When beta-TaNO (P21/c) is calculated with DFT (r2SCAN), the formation energy is -2.20 eV per atom.

When CeAlSi (I41md) is calculated with PBE+D3, the net magnetic moment is 0.25 μB per atom.

When the (110) face of LiF (lithium fluoride) (slab thickness = 10.1 Å) is calculated with rSCAN, the ionization potential is 7.59 eV. In experiments on LiF (Fm-3m), the ionisation energy is 12 eV (photoemission threshold, Eg + Ea).

We ran DFT (LDA) on an atomically thin sheet of WS2 (tungsten disulphide) (P63/mmc) (3L) and found that its electron affinity is 4.31 eV. Experimentally, WS2 (R3m) has an electron affinity of 3.62 eV (film, 1 layer, inverse photoemission with UPS).

When the (11-20) face of GaAlN2 (R3m) (slab thickness = 9.4 Å) is calculated with HSEsol, the electron affinity is 3.22 eV.

When a neutral interstitial F atom in layered lithium cobaltate (R-3m) (28 atoms per supercell) is calculated with r²SCAN+rVV10, the net spin moment of the cell is 1 μB and the largest spin moment on one atom is 0.397 μB.

We ran DFT-PBE on a neutral Pt-on-Li antisite in NaLiPt4 (F-43m) (24-atom cell, from the pure elements) and found that its formation energy is 2.69 eV.

We ran WC on the (100) surface of rutile TiO2 (P42/mnm) (4.6 Å film) (remark: doubtful: it includes the strain energy of another functional's geometry) and found that its surface energy is 0.77 J/m². Experimentally, TiO2 (rutile, P42/mnm) has a mean surface energy of 2.2 J/m² (calorimetry).